Calculated properties

Calculations on layered perovskite Ti2Ca3O7 with r2SCAN meta-GGA yield a r2SCAN phonon thermal conductivity in the a direction at 300 K from Boltzmann transport theory of 3.28 W/(m·K), a κ_lat,b (300 K, BTE, r2SCAN) of 3.55 W/(m·K), a lattice contribution to the c-axis thermal conductivity at 300 K from Boltzmann transport theory at the r2SCAN level of 3.63 W/(m·K), a r2SCAN BTE mean free path Λ_50 at 50% thermal conductivity accumulation at 300 K of 16.3 nm, a direction-averaged phonon thermal conductivity of the isotopically pure crystal at 300 K from the Boltzmann transport equation with r2SCAN of 3.49 W/(m·K) and a fractional four-phonon contribution to the inverse lifetime of heat-carrying phonons at 300 K from Boltzmann transport theory at the r2SCAN level of 8.5 %.
With HSE06 hybrid DFT, we obtain for SnZrO4 in P2/c, No. 13 a calculated smallest direct gap of 5.42 eV and a calculated SOC-corrected band gap of 5.25 eV.
With r2SCAN meta-GGA, we obtain for Pt4Ho3 in R-3, No. 148 (remark: 4f levels left out) a calculated bandgap of 0.00 eV.
Calculations on ZnSc2Y in Pnma, No. 62 with r2SCAN meta-GGA yield a modulus of rigidity of 24 GPa and a Young's modulus of 63 GPa.
Calculations on IrTh3Te2 in C2/m, No. 12 with r2SCAN+rVV10 yield a ρ_calc of 10.33 g/cm3, a decomposition energy (negative if stable) of -17 meV per atom, a cohesive energy of 6.57 eV/atom and a N(E_F) of 0.44 per eV per atom.
Calculations on the (111) surface of LaYAl4 in F-43m with r2SCAN meta-GGA yield a surface energy γ of 1.23 J m-2.
Calculations on the (100) surface of Fe2CuGe2 in Pnma with r2SCAN meta-GGA yield an E_vac − E_F of 4.96 eV.
With r2SCAN meta-GGA, we obtain for C40 CrSi2 in P6222 a net magnetization of 0.00 μB/atom.
With r2SCAN+rVV10, we obtain for D019 InSc3 an E_form of -0.39 eV/atom.
With PBE0, of the electrons alone, at long wavelengths, we obtain for Al2Sr3O6 in I4/mmm, No. 139 a n_max − n_min of 0.009 and a refractive index of 1.810. Measurements on Al2Sr3O6 (Pa-3) find a refractive index of 1.728 (powder, at 589 nm, grain immersion).
Calculations on Al4PbBaO8 in Imm2, No. 44 with HSE06 hybrid DFT yield an E_form of -2.85 eV/atom.
With Boltzmann equation in r2SCAN, with Ag's mass set to 63.5, we obtain for Ag2ZnSnS4 in I-4 (temperature: 300, grain: 20, mass of: Ag, mass: 63.5) a wave-like tunneling fraction of the lattice thermal conductivity at 300 K from the Boltzmann transport equation in r2SCAN with the mass of one element altered of 11.29 %, a relative weight of four-phonon processes in the scattering of heat-conducting phonons at 300 K after changing the mass of one atomic species (r2SCAN Boltzmann transport) of 35.5 %, a phonon MFP at 50% κ_L accumulation at 300 K from the r2SCAN BTE with the atomic mass of one element modified of 18.8 nm, an a-axis lattice thermal conductivity κ_lat at 300 K with mass substitution on one element (r2SCAN, phonon BTE) of 1.22 W/(m·K), a r2SCAN lattice thermal conductivity κ_lat in the b direction at 300 K from the Boltzmann transport equation with one element's mass altered of 1.22 W/(m·K) and a c-axis lattice thermal conductivity at 300 K from the Boltzmann transport equation in r2SCAN with the atomic mass of one element altered of 1.17 W/(m·K).